Computed values

With PBE0@PBE, we obtain for the (001) face of K2NiF4-type barium orthoplumbate (13.3-Å-thick slab) a calculated band gap of 3.38 eV. In experiments on bulk Ba2PbO4 (I4/mmm), the band gap is 1.45 eV (powder, diffuse reflectance). Calculations on the (110) face of B2 RuTi (4.4-Å-thick slab) with DFT (PBE) yield a density of states within about 0.2 eV of the Fermi level of 0.783 states/eV per atom. With r2SCAN+rVV10, we obtain for the (10-11) face of rhombohedral GeSb2Se2Te2 (space group R-3m) (3.5-Å-thick slab) a calculated band gap of 0.00 eV. With DFT-LDA, we obtain for Pd12InPb3 (space group Im-3m) (remark: doubtful) a density of states within about 0.4 eV of the Fermi level of 0.401 states/eV per atom.